Within r²SCAN+SOC, BaSbAs (P21/m) (remark: doubtful: it includes the strain energy of another functional's geometry) is found to have an enthalpy of formation of -0.96 eV atom⁻¹.
Within GGA-PBEsol, Pd6Ga8Al (R-3) is found to have an enthalpy of formation of -0.59 eV atom⁻¹.
Experimentally, undoped B3Si (Imma) has a band gap of 2.0 eV (diffuse reflectance). A Se-for-Si substitution (site 1 of 2) in beta-B3Si (1 in every 16 substituted) was studied in HISS (remark: doubtful: the cell isn't fully relaxed), where its theoretical largest eigenvalue gap in the neighborhood of the Fermi level equals 1.953 eV and its theoretical highest occupied to lowest unoccupied eigenvalue gap equals 1.953 eV.
A neutral vacant Ir site (site 1 of 3) in Ti6Ir5 (Cmmm) (33-atom host supercell, Ir-rich regime) was studied in r²SCAN, where its defect formation enthalpy ΔHf equals 2.80 eV.